Crystal  Space group  System  Theory  Remark  Result  experimental value
In₂Te₅ (diindium pentatelluride)  I4/m  -  PET-OMAD-S (machine-learned potential)  -  atomic volume 33.1 Å³/atom  In2Te5 (C2/c): volume = 35.19 Å³/atom (diffraction)
NaLiBe2Sb2  P-3m1  +3.6% uniaxial strain along [11-20], other dimensions held  PET-OMAD-S (machine-learned potential)  without LO-TO splitting  top zone-centre optical mode 454 cm^-1  -
ZrVAg  P4/nmm  -  HSE06 hybrid DFT  -  D(E) averaged from about 0.2 eV below to about 0.2 eV above EF 0.623 states/eV per atom  -
ordered Cs₀.₅K₀.₅HS  Pm  -  r2SCAN meta-GGA  -  atomic volume 27.7 Å³/atom  -
Si3CGe2  I-4m2  -  DFT (PBEsol)  -  formation energy 0.27 eV atom⁻¹  -
SiO2  C2  -0.75% uniaxial strain along [100]  r2SCAN meta-GGA  without LO-TO splitting  top zone-centre optical mode 1209 cm^-1  unstrained SiO2 (P42/mnm): highest zone-centre phonon = 966.2 cm⁻¹ (Raman)
IrSbP  P21/c  +3% biaxial strain in the (001) plane, other dimensions held  r2SCAN meta-GGA  -  calculated Eg 0.93 eV  -
Mn₂CoSn  F4̄3m  -  WC  doubtful: the run may have ended in a false, metastable or unconverged electronic or spin state  spin polarization P close to the Fermi level -59.05 %; maximum site-projected spin moment 3.198 Bohr magnetons  -
Heusler ZrPd2Al  Fm-3m  +2% biaxial strain in the (001) plane  r2SCAN meta-GGA  -  atomic volume 16.7 Å³/atom  -
CsRbHgGeSe₄  I4̄  -  B3LYP  -  calculated Eg 2.17 eV  -
Cr₂FeAl  Pmmm  +2.4% biaxial strain in the (001) plane, other dimensions held  r2SCAN meta-GGA  -  D(E) averaged from about 0.2 eV below to about 0.2 eV above EF 0.678 states/eV per atom; mean Fermi velocity ⟨vF⟩ 2.526 10⁵ m/s; spin polarization P close to the Fermi level -51.20 %; maximum site-projected spin moment 2.864 Bohr magnetons; strain energy per atom 23.14 meV atom⁻¹; mean in-plane stress (negative in compression) 2.751 GPa  -
Mg2CdZnTe4  Amm2  -  r2SCANh+SOC  -  calculated Eg 2.18 eV  -